DFT results

| formula | symmetry | system | experiment | theory | remark | result |
|---|---|---|---|---|---|---|
| Sn3O4 | P21/c | As substituting for O (site 1 of 2), 1 in 16 | Sn3O4 (P21/c): band gap 2.46 eV (powder, nanostructure, UV-vis diffuse reflectance) | rVV10 | doubtful: the moment doesn't fit the electron count, so bands are partly filled on this k-mesh | computed widest gap in the density of states around E_F 1.054 eV; computed E_gap (HOMO-LUMO) 0.000 eV |
| ordered MgAs0.5P3.5 | P1 | - | - | PET-OMat-S (machine-learned potential) | - | G_Hill 30.92 GPa; Hill Young's modulus E_H 77.71 GPa; highest Γ-point phonon frequency of the simulation cell 460.9 1/cm; mixing enthalpy with respect to P21/c MgP4 and P21/c MgAs4 11.71 meV/atom; ν_VRH 0.257; speed of sound (longitudinal, polycrystalline) 5.832 km/s |
| NbIr | P4/mmm | - | - | vdW-DF3-opt1 | - | density of states N(E) averaged over approximately E_F ± 0.4 eV 0.852 states/eV per atom |
| BaPt2InSn | P21/m | - | - | r2SCAN+SOC | doubtful: it includes the strain energy of another functional's geometry | formation enthalpy -0.81 eV atom⁻¹ |
| Sc2Pd2Pb | P4/mbm | - | - | MS-PBEl | - | density of states N(E) averaged over approximately E_F ± 0.4 eV 0.518 states/eV per atom |
| CaLaRh4In2 | P-6m2 | neutral La-on-In antisite defect, supercell size: 32 atoms | - | r²SCAN | - | density of states N(E) averaged over approximately E_F ± 0.4 eV 0.627 states/eV per atom |
| Sr2LaSc3Sn2O12 | R3 | - | - | r²SCAN | - | V/N 13.2 Å3/atom |
| enargite-type copper thiophosphate | - | - | - | SCAN+rVV10 | - | formation enthalpy -0.42 eV atom⁻¹ |
| Cs2BaI4 | C2/m | - | - | TASK | - | computed direct gap E_g,dir 5.514 eV |
| La3YPt8 | Cm | Ag replacing Pt (site 1 of 4), 1 in every 24 substituted | - | HSE06 | - | density of states N(E) averaged over approximately E_F ± 0.4 eV 0.357 states/eV per atom |
| RbAg3Se2 | P-3m1 | As substituting for Se, 1 in 12 | - | HSE06 | doubtful: a hybrid seldom loses a moment, so this one has probably kept a false state from its start | computed widest gap in the density of states around E_F 2.181 eV; computed E_gap (HOMO-LUMO) 0.000 eV; total spin moment per cell 0.000 μ_B; max. atomic spin moment m_s 0.000 μ_B |
| Be2Zn3SSe4 | I-4m2 | neutral Zn-on-S antisite defect, 50-atom supercell, elemental reference states | - | HSE06 | - | formation energy 5.28 eV |
| ScCoPdAl | F-43m | - | - | PBEsol | - | density of states N(E) averaged over approximately E_F ± 0.2 eV 0.682 states/eV per atom; average Fermi velocity 3.926 10⁵ m/s; spin polarization ratio near the Fermi energy -5.63 %; max. atomic spin moment m_s 0.447 μ_B |
| NbW2SSe5 | Cm | - | - | LDA | - | density of states N(E) averaged over approximately E_F ± 0.4 eV 0.363 states/eV per atom |
| ordered In0.875Ga0.125As | P2 | Si replacing As (site 4 of 4), 1 in every 16 substituted | - | optB88-vdW | - | energy of substitution 1.35 eV |
| zinc aluminate spinel | Fd-3m | Zr replacing Zn, 1 in every 8 substituted | - | r²SCAN | - | cell length a 8.138 angstrom; ⟨d⟩ from the doped site to its 4 NNs 2.099 angstrom; atomic volume change ΔΩ/Ω_0 2.201 % |